Computed values

revPBE run on alpha-LaC2 finished: cell volume per atom = 17.4 Å3/atom [measured: volume = 16.95 Å³/atom (diffraction)]
DFT-PBE run on CeVO4 in I41/amd finished: cell volume per atom = 14.7 Å3/atom [measured: volume = 14.73 Å³/atom (diffraction)]
MS2 run on calcite-type GaBO3 finished: cell volume per atom = 8.6 Å3/atom [measured: volume = 8.53 Å³/atom (100 K, diffraction)]
r²SCAN+D3 run on B1 YN finished: cell volume per atom = 14.5 Å3/atom [measured: volume = 14.50 Å³/atom (diffraction)]
revPBE run on CsCl-type LaMg finished: cell volume per atom = 32.1 Å3/atom [measured: volume = 31.17 Å³/atom (diffraction)]
RPBE run on rock salt MnS finished: cell volume per atom = 17.7 Å3/atom [measured: volume = 17.82 Å³/atom (diffraction)]
BEEF-vdW run on Cu3Au-type ScPt3 finished: cell volume per atom = 16.3 Å3/atom [measured: volume = 15.50 Å³/atom (diffraction)]
RPBE run on spinel Tm2CdS4 finished: cell volume per atom = 25.8 Å3/atom
DFT-PBEsol run on cubic Nb3Au in Pm-3n finished: cell volume per atom = 17.3 Å3/atom [measured: volume = 17.56 Å³/atom (diffraction)]
DFT-PBEsol run on orthorhombic Cs3Cu2I5 in Pnma finished: cell volume per atom = 41.0 Å3/atom [measured: volume = 42.61 Å³/atom (diffraction)]
PBE+U run on cubic HgCr2S4 in Fd-3m finished: cell volume per atom = 20.1 Å3/atom
vdW-DF3-opt2 run on monoclinic MnB4 in P21/c finished: cell volume per atom = 7.2 Å3/atom [measured: MnB4 (C2/m): volume = 7.33 Å³/atom (diffraction)]
BEEF-vdW run on o-Ni4B3 finished: cell volume per atom = 8.5 Å3/atom [measured: volume = 8.36 Å³/atom (diffraction)]
BLYP run on rock salt RbCl finished: cell volume per atom = 39.5 Å3/atom [measured: volume = 35.63 Å³/atom (diffraction)]
r²SCANh run on LiCuVO4 in Imma finished: cell volume per atom = 10.1 Å3/atom [measured: volume = 10.26 Å³/atom (diffraction)]
vdW-DF2 run on B2 YIr finished: cell volume per atom = 21.8 Å3/atom [measured: volume = 19.65 Å³/atom (diffraction)]